Calculated properties

Sn2SSe [Pmc21], sheet, 1 layer by r²SCAN+rVV10 → ionization potential 4.77 eV
CdSe3Zn2(11-20) surface [P3m1], thickness t = 8.2 Å by PBE0@PBE → ionization potential 6.75 eV
Sc2GeTe4 [I-4m2], (100) surface, 5.8 Å film by HSEsol → ionization potential 5.35 eV
Ga3InSSe3 [Pm], atomically thin sheet, 1 layer thick by r²SCAN+D4+SOC → ionization potential 6.12 eV
ZrTi2SnSe8, neutral Se vacancy (next to 1 Sn and 2 Ti) in a sheet, 24-atom cell by LAK (remark: doubtful) → ionization potential 5.76 eV
As2BaMgSr(100) surface [Cmc21], thickness t = 4.5 Å by r²SCAN → ionization potential 2.62 eV
AlF5V(001) surface [Immm], thickness t = 7.6 Å by HSE06 → ionization potential 8.04 eV
SSb2Te2 [P2/m], atomically thin sheet, 3L by r²SCAN+D3(BJ) → ionization potential 5.06 eV
BaHfSe3(001) surface [Cmcm], thickness t = 10.4 Å by BEEF-vdW → ionization potential 4.96 eV
CuO6RuSr2(100) surface [I4/m], thickness t = 7.9 Å by HSE06 → ionization potential 5.42 eV
Ge2Si(100) surface [P21], d_slab = 11.7 Å, hydrogen termination by r²SCAN → ionization potential 5.11 eV
cubic Mg2Si(111) surface, thickness t = 11.0 Å by r²SCAN → ionization potential 3.39 eV
Cd5S2Se2Te(010) surface [Cm], thickness t = 6.4 Å by PBEsol → ionization potential 5.64 eV
Cd2Se3Zn(11-20) surface [P3m1], thickness t = 6.3 Å by r²SCAN → ionization potential 5.91 eV
Cl3FRb2V(100) surface [Immm], thickness t = 4.2 Å by r²SCAN+D3(BJ)-ATM (remark: not the ground state) → ionization potential 3.32 eV
BrI2La, S_Br center in a sheet, 1 out of 8 by HISS → ionization potential 7.29 eV
I3Tl(001) surface [Pnma], thickness t = 9.6 Å by PBEsol → ionization potential 6.11 eV
S6Sn5(110) surface [C2/m], thickness t = 11.8 Å by SOGGA (remark: doubtful: the cells may differ in a second way, such as a distortion that only some of them made, so their differences needn't come from the stated change) → ionization potential 5.02 eV
Ba4I4Po(110) surface [C2/m], thickness t = 9.2 Å by rev-vdW-DF2 → ionization potential 2.87 eV
In3Al2PAs4 [Imm2], (100) surface, 4.1 Å film by r²SCAN → ionization potential 5.50 eV
CuGaTe2(11-20) surface [P3m1], thickness t = 6.4 Å by PBEsol → ionization potential 4.89 eV
CdHg3Se2Te2(11-20) surface [R3m], thickness t = 4.5 Å by PBEsol → ionization potential 5.23 eV
Ga2In3P2Sb3(11-20) surface [R3m], thickness t = 4.3 Å by PBEsol → ionization potential 5.08 eV
FrCdP [P4/nmm], (101) surface, 8.0 Å film by r²SCAN → ionization potential 3.45 eV
In3Al2N4As [R3m], (11-20) surface, 7.0 Å film by SCAN+rVV10 → ionization potential 5.08 eV
La2FePdO6 [R-3], (11-20) surface, 5.6 Å film by PBEsol (remark: not the ground state) → ionization potential 5.20 eV
BiLiSn3Te5, (11-20)-oriented slab, thickness ≈ 9 Å, indices referred to the ordered cell by PBEsol+D3(BJ) → ionization potential 4.42 eV
HfO6ScTa(100) surface [P42nm], thickness t = 4.8 Å by HSE06 → ionization potential 8.82 eV
Cu2S3Sn(010) surface [Fdd2], thickness t = 17.1 Å by HSE06 → ionization potential 5.56 eV [experiment: Cu2S3Sn (Cc): ionisation energy = 5.18 eV (powder, photoemission yield spectroscopy)]
RhNbO4 [P2/c], (010) surface, 11.4 Å film by HSE06 → ionization potential 7.68 eV
Cd2S2Se3Zn3(11-20) surface [R3m], thickness t = 8.0 Å by HISS → ionization potential 6.74 eV
CaO(10-11) surface [P63/mmc], thickness t = 8.3 Å by LDA → ionization potential 5.51 eV